Computed values

| Crystal | Space group | System | Functional | Result | measured |
|---|---|---|---|---|---|
| V2CGe | R3m | - | DFT-PBEsol | intraband plasma frequency ωp (E ∥ c) 3.458 eV; direction-averaged resistivity scaling figure of merit (ρ0λ) 10.86 10⁻¹⁶ Ω m²; ρλ perpendicular to the c-axis 9.790 10⁻¹⁶ Ω m²; c-axis resistivity–mean free path product 13.88 10⁻¹⁶ Ω m²; ΔE (vs. P63/mmc phase) 27.18 meV per atom; Hill-averaged Poisson ratio 0.259 | - |
| HgMgSiGeAs4 | I-4 | - | PET-OMat-S (machine-learned potential) | bulk modulus B 54 GPa | - |
| CaIr2B2 | Fddd | - | DFT-r2SCAN | EPC constant λ 0.191; electron mean free path λ (300 K) 13.32 nm | - |
| La2Pt2Mg | Immm | - | DFT-HSE06 | lowest ω_opt(Γ) (< 0 if imaginary) 80.98 cm-1 | - |
| Ga7Sc4Si | Cm | - | DFT-r2SCAN | volumetric mass density 5.325 g/cm³; avg. NN distance rNN 2.744 Å; unit cell dimension a 8.247 Å; cell parameter along the b axis 7.554 Å; c lattice constant 7.269 Å; lattice parameter β (conventional cell) 106.6 degrees | - |
| SiSSe | C2/m | at 2 GPa | r²SCAN+D3(BJ) | lowest ω_opt(Γ) (< 0 if imaginary) 83.79 cm-1 | - |
| Be4Se3O | P-43m | using the Be4S3O cell parameters | r²SCAN0+SOC | calculated Eg 3.30 eV | - |
| CdPb2S2Se | P-3m1 | at a pressure of 1 GPa | DFT-r2SCAN | lowest ω_opt(Γ) (< 0 if imaginary) 49.31 cm-1 | - |
| SnTaS2Se2 | P3m1 | - | HSE06+D3(BJ) | N(E) within ~0.2 eV of EF 0.391 states/eV per atom | - |
| ZnCN2 | I-42d | at 2 GPa | DFT (LDA) | average volume per atom 12.1 Å³ per atom | ZnCN2 (I-42d) at ambient pressure: volume 13.16 Å³/atom (293 K, diffraction) |
| Ti2ZrSe6 | R-3 | (0001) biaxial strain, ε = +4.5% | rVV10 | calculated Eg 0.00 eV | - |
| Zn2K3CsSe4 | Cm | - | DFT-PBEsol | Voigt–Reuss–Hill shear modulus 9.03 GPa; Young's modulus E in the Hill approximation 23.77 GPa; Hill-averaged Poisson ratio 0.317; polycrystalline longitudinal elastic wave velocity vl 2.975 km/s; vt (polycrystal) 1.540 km/s | - |